Calculated properties

According to PBE, a (101̄0)-oriented L11 PtCo surface (R3̄m, rhombohedral) (4.7 Å film) has a workfunction of 5.06 eV.
According to LDA, a 2D sheet of TiS₂ (P3̄m1, trigonal) (2 layers) has a workfunction of 6.08 eV.
At the PBE level, a (010)-oriented W₂Si₃Ge surface (Amm2, orthorhombic) (6.9 Å film) shows a workfunction of 4.34 eV.
According to optB88-vdW, a bromine dopant on a sulfur site in a sheet of MoS₂ (1 in 24) (remark: doubtful) has a workfunction of 4.49 eV.
At the PBE level, a (110)-oriented OsMnVZr surface (F4̄3m, cubic) (8.8 Å film) (remark: doubtful) shows a workfunction of 4.25 eV.
At the PBE level, a (001)-oriented TaGe₂ surface (Fddd, orthorhombic) (8.9 Å film) shows a workfunction of 4.29 eV.
At the PBE level, a (100)-oriented BiLaSr surface (I4/mmm, tetragonal) (4.9 Å film) shows a workfunction of 2.73 eV.
According to LDA, the (100) surface of B19 WIr (Pmma) (11.1 Å film) has a workfunction of 4.85 eV.
According to PBEsol, the (010) surface of CuAl3 (C2/m) (4.2 Å film) has a workfunction of 4.44 eV.
When Hf (hcp, P63/mmc) is measured, the work function is 3.9 eV (photoemission). According to WC, a (0001)-oriented hcp Hf surface (P6₃/mmc, hexagonal) (12.6 Å film) has a workfunction of 4.49 eV.
Experiment gives CoSi2 (Fm-3m) a work function of 4.4 eV (approximate mid-value of reported values). At the LDA level, a (111)-oriented fluorite-type CoSi₂ surface (18.3 Å film) shows a workfunction of 5.28 eV.
At the r²SCAN level, a (001)-oriented film of Al₂Cu₂Pt (about 13 Å thick ({110} on the underlying tetragonal axes), with Co for the outermost Cu) (remark: doubtful) shows a workfunction of 3.83 eV.
At the PBE level, a (001)-oriented film of Au₂Pd (about 12 Å thick, with Ag for the outermost Au) shows a workfunction of 4.27 eV.
According to rSCAN, a (100)-oriented film of WP (about 8 Å thick, with Bi for the outermost P) has a workfunction of 4.54 eV.
At the PBEsol level, the (010) surface of TaNbAsP (Imm2) (3.4 Å film) shows a workfunction of 4.98 eV.
At the revPBE level, a (110)-oriented HfZrN₂ surface (P4/mmm, tetragonal) (11.3 Å film) shows a workfunction of 2.05 eV.
Experimentally, the (111) surface of Cu (Fm-3m) has a work function of 4.94 eV (fcc, (111) face, photoemission spectral width with He I). According to PBEsol, a (111)-oriented Cu surface (Fm3̄m, cubic) (4.1 Å film) has a workfunction of 4.85 eV.
In experiments on PbS (Fm-3m), the work function is 4.8 eV. According to PBEsol, the (110) surface of galena (PbS) (Fm-3m) (6.3 Å film) has a workfunction of 4.31 eV.
At the LDA level, a 2D sheet of ZrHfSe₆ (Pm, monoclinic) (2 layers) shows a workfunction of 5.50 eV.
At the PBEsol+D3 level, a (101)-oriented Cu₂BaAs₂ surface (I4/mmm, tetragonal) (11.8 Å film) shows a workfunction of 4.42 eV.
According to PBE, a (110)-oriented NiPtCoMn surface (Pmm2, orthorhombic) (6.4 Å film) has a workfunction of 4.78 eV.
According to LDA, a (101)-oriented Al₅Cu₄Fe surface (P4/mmm, tetragonal) (11.5 Å film) (remark: doubtful) has a workfunction of 4.58 eV.
At the PBEsol level, a (110)-oriented Re₂W₅ surface (C2/m, monoclinic) (4.3 Å film) shows a workfunction of 4.67 eV.
Experimentally, Fe (bcc, Im-3m) has a work function of 4.81 eV (single crystal, (111) face, photoemission). According to PBE, a (111)-oriented Fe surface (Fm3̄m, cubic) (9.8 Å film) (remark: doubtful) has a workfunction of 4.59 eV.